beta-K2CO3 (space group C2/c); r²SCAN shifted to the HSE06 gap; n at 589 nm along the indicatrix axis 32° from the crystallographic c axis 1.46; b-axis refractive index at 589 nm 1.58; index of refraction at 589 nm along a principal axis tilted 21° from a 1.58; vs experiment: K2CO3 (monoclinic): refractive index 1.531 (at 589 nm, single index listed)
BaBiO2Cl (space group Cmcm); GW (G0W0 from r²SCAN); calculated bandgap 5.02 eV; vs experiment: band gap 3.71 eV (powder, UV-vis diffuse reflectance)
C18H18N2O6 (space group P-1); HSE06 hybrid DFT; calculated bandgap 4.03 eV
Sc2Ir5Ge (space group Pbam); r2SCAN meta-GGA; DOS at EF 0.25 per eV per atom